First-principles data

CoNiO3 (R-3, No. 148) by PBE+U -> volume per atom 9 A^3/atom
CaFe2ZrO6 (R32, No. 155) by MACE-MPA-0 (machine-learned potential) -> volume per atom 11 A^3/atom
PbSi7C8 (P3m1, No. 156) by PET-MAD-S 1.6 (machine-learned potential) -> volume per atom 11 A^3/atom
V3Fe3Co2 (P-4m2) by GGA-PBEsol -> volume per atom 11 A^3/atom
beta-TaNO, ε_[001] = -3.6%, uniaxial by PET-OMAD-S (machine-learned potential) -> volume per atom 10 A^3/atom; vs expt.: unstrained TaNO (P21/c): volume = 10.66 Å³/atom (diffraction)
IrPt (R-3m), +1.5% biaxial strain in the (10-10) plane by GGA-PBEsol -> volume per atom 15 A^3/atom
hcp Ag, initial structure: hcp by GGA-PBE -> volume per atom 18 A^3/atom; vs expt.: volume = 17.81 Å³/atom (diffraction)
Hg6SSe5 (P3m1, No. 156) by PET-OMat-S (machine-learned potential) -> volume per atom 30 A^3/atom
Th2BiO2I (P4mm, No. 99) by MACE-MPA-0 (machine-learned potential) -> volume per atom 23 A^3/atom
Ti2SiGe (Pmmm), -0.8% uniaxial strain along [100] by GGA-PBEsol -> volume per atom 15 A^3/atom
CaBiS2F (P4/nmm, No. 129) by PET-MAD-S 1.6+D3(BJ) (machine-learned potential) -> volume per atom 21 A^3/atom
zinc blende TiC (F-43m, No. 216) by PET-MAD-S 1.6 (machine-learned potential) -> volume per atom 13 A^3/atom; vs expt.: TiC (Fm-3m): volume = 10.13 Å³/atom (diffraction)
α-Ti by PET-MAD-S 1.6 (machine-learned potential) -> volume per atom 17 A^3/atom; vs expt.: volume = 17.64 Å³/atom (diffraction)
SnSi2 (I4/mmm) by PET-MAD-S 1.6 (machine-learned potential) -> volume per atom 20 A^3/atom
YInN2 (R-3m, No. 166) by LDA -> volume per atom 13 A^3/atom
Ba2SbNbTe6 (P-3m1) by r²SCAN -> volume per atom 37 A^3/atom
α-MoSi2 (I4/mmm), -2.4% uniaxial strain along [001] by PET-MAD-S 1.6 (machine-learned potential) -> volume per atom 13 A^3/atom; vs expt.: unstrained MoSi2 (I4/mmm): volume = 13.42 Å³/atom (diffraction)
InGa3Al2P6 (Cm, No. 8), (100) plane strained biaxially by +0.8% by GFN1-xTB (tight binding) -> volume per atom 23 A^3/atom
rhombohedral BaTiO3, (0001) plane strained biaxially by +4.5% by GGA-PBEsol -> volume per atom 14 A^3/atom; vs expt.: unstrained BaTiO3 (R3m): volume = 12.84 Å³/atom (diffraction)
In2Ga3AuSb6 (P3m1, No. 156) by PET-MAD-S 1.6 (machine-learned potential) -> volume per atom 31 A^3/atom
TaPt2Te6 (C2/m, No. 12), under 3 GPa pressure by rev-vdW-DF2 -> volume per atom 25 A^3/atom
CdGeAs4P2 (P-6m2), at 3 GPa by GGA-PBE -> volume per atom 19 A^3/atom
AlB5N6 (P-6m2, No. 187), under 1 GPa pressure by CHGNet 0.3.0+D3(BJ) (machine-learned potential) -> volume per atom 9 A^3/atom
PbSn5C6 (P3m1) by PET-MAD-S 1.6 (machine-learned potential) -> volume per atom 16 A^3/atom
Hf2WVO8 (C2/m, No. 12), (001) plane strained biaxially by -2% by GGA-PBE -> volume per atom 12 A^3/atom
CsCl-type YAu by GGA-PBEsol -> volume per atom 22 A^3/atom; vs expt.: volume = 22.54 Å³/atom (diffraction)
Hf3Zr2N5 (R-3m), at 8 GPa by PET-OMAD-S (machine-learned potential) -> volume per atom 11 A^3/atom
ordered Cd0.5Hg0.5Se0.25Te0.75 (Cm, No. 8) by PET-OMAD-S (machine-learned potential) -> volume per atom 33 A^3/atom
Pb4Te3Se (Pm-3m) by LDA -> volume per atom 31 A^3/atom
MoIrO6 (P4/mmm, No. 123), under 20 GPa pressure by GGA-PBE -> volume per atom 13 A^3/atom
YSc4InN6 (Cm, No. 8) by GGA-PBEsol -> volume per atom 12 A^3/atom
ErCrB4 (Pbam) by GGA-PBE -> volume per atom 10 A^3/atom